Simulation summary

crystal & space group & case & theory & result & lab value \\
\hline
IrAl₃ & No. 194 & - & MS2 & density of states within about 0.2 eV of the Fermi energy 0.238 states/eV per atom & - \\
WTiN & No. 160 & on the lattice of WMoN & PBE & density of states within about 0.2 eV of the Fermi energy 0.763 states/eV per atom; average band velocity magnitude at EF 3.099 10⁵ m/s & - \\
rock-salt SnAs & - & at 3 GPa & r²SCAN & density of states within about 0.2 eV of the Fermi energy 0.297 states/eV per atom; average band velocity magnitude at EF 15.44 10⁵ m/s; direction-averaged Drude plasma frequency 9.017 eV; orientation-averaged ρλ product 9.383 10⁻¹⁶ Ω m² & - \\
AlB2-type TaB₂ & No. 191 & - & PBEsol+SOC & density of states within about 0.2 eV of the Fermi energy 0.322 states/eV per atom; average band velocity magnitude at EF 8.714 10⁵ m/s & - \\
rock-salt ZrC & - & at 16 GPa & PBEsol & density of states within about 0.2 eV of the Fermi energy 0.147 states/eV per atom; Voigt–Reuss–Hill shear modulus 194.2 GPa; E_VRH 478.7 GPa; c11 634.0 GPa; c12 130.9 GPa; c44 163.1 GPa & ZrC (Fm-3m) at ambient pressure: shear modulus 162 GPa (298 K), Young's modulus 400 GPa (298 K), C11 470 GPa (roughly, at room temperature, from phonon dispersion curves), C44 159.3 GPa (single crystal, 298 K, carbon-deficient, ZrC0.89 to ZrC0.94); ZrC (cubic, Fm-3m) at ambient pressure: C12 98.7 GPa (single crystal, 298 K) \\
D022-TiGa₃ & No. 139 & -0.5% biaxial strain in the (001) plane & r²SCAN & density of states within about 0.2 eV of the Fermi energy 0.322 states/eV per atom; average band velocity magnitude at EF 6.182 10⁵ m/s; energy difference ΔE with respect to the unstrained lattice 0.624 meV/atom; average in-plane stress (tensile positive) -1.388 GPa & - \\
fluorite-type NbH2 & Fm-3m & - & r²SCAN & density of states within about 0.2 eV of the Fermi energy 0.318 states/eV per atom; average band velocity magnitude at EF 5.661 10⁵ m/s; direction-averaged Drude plasma frequency 6.053 eV; orientation-averaged ρλ product 8.185 10⁻¹⁶ Ω m² & - \\
B2 IrAl & No. 221 & -1.5% biaxial strain in the (001) plane & PBEsol & density of states within about 0.2 eV of the Fermi energy 0.296 states/eV per atom; direction-averaged Drude plasma frequency 4.634 eV; in-plane Drude plasma frequency 4.403 eV; unscreened plasma frequency along c 5.063 eV; orientation-averaged ρλ product 17.52 10⁻¹⁶ Ω m²; ρλ figure of merit for basal-plane transport 25.48 10⁻¹⁶ Ω m² & - \\